PBE run on CdHgZnS₃ (No. 156) finished: theoretical E_g = 0.63 eV
PBE+SOC run on HfSiC₂ (No. 186), under biaxial strain of +1.5% in the (101̄0) plane finished: theoretical E_g = 0.95 eV
r2SCANh run on TiZr₂O₆ (No. 71), at p = 3 GPa finished: theoretical E_g = 2.99 eV
TASK run on Ga₈Se₇S (No. 156) finished: theoretical E_g = 2.01 eV
PBE0 run on CdPbSSe (No. 160), in the MgPbSSe lattice finished: theoretical E_g = 1.65 eV
revTPSS run on TaW4Nb3 (Cmmm) finished: theoretical E_g = 0.00 eV
PBEsol run on LaAu2Si2 (I4/mmm), -1.5% biaxial strain in the (001) plane, other dimensions held finished: theoretical E_g = 0.00 eV
HSE06@PBE run on SnSiO₄ (No. 31), under biaxial strain of -1% in the (001) plane finished: theoretical E_g = 3.67 eV
PBEsol run on cubic perovskite BaZrO₃, Pm-3m starting model finished: theoretical E_g = 3.17 eV [experiment: band gap = 5.0 eV (perovskite, powder, optical spectroscopy)]
LDA run on Li₂AsTaO₆ (No. 146) finished: theoretical E_g = 2.92 eV
HSEsol run on CsKAgInCl₆ (No. 119) finished: theoretical E_g = 2.11 eV
HSE06@PBE run on Pb2InTaO6 (P4/mmm) finished: theoretical E_g = 3.05 eV
PBE0 run on YInGa₂O₆ (No. 164), in the ScInGa₂O₆ lattice finished: theoretical E_g = 4.75 eV
GW (G₀W₀@PBE) run on H₂ZrMoO₆ (No. 148) finished: theoretical E_g = 2.35 eV
GLLB-SC run on YScInN₃ (No. 12) finished: theoretical E_g = 2.78 eV
GW (G₀W₀@PBE) run on In₂GaP₃ (No. 8), Cm configuration finished: theoretical E_g = 1.53 eV